Simulation summary

[HSE06@PBE] antimony trioxide (Pccn, No. 56), uniaxial [001] strain of -0.75%: calculated electronic band gap = 2.8 eV; vs experimental value: unstrained Sb2O3 (Pccn): band gap 3.32 eV (powder, UV-Vis diffuse reflectance)
[r²SCAN+rVV10] Ni3PtS6 (R-3, No. 148), R-3 configuration, 12% heteroatomic pairs: calculated electronic band gap = 0.0 eV
[r2SCAN meta-GGA] Co4Sc5Sb (P4/mmm, No. 123), FM: calculated electronic band gap = 0.0 eV
[r2SCAN meta-GGA] InRbTe (Cmcm, No. 63), fixed KInTe cell (remark: doubtful: the gap is so narrow that the bands may be crossed or inverted): calculated electronic band gap = 0.0 eV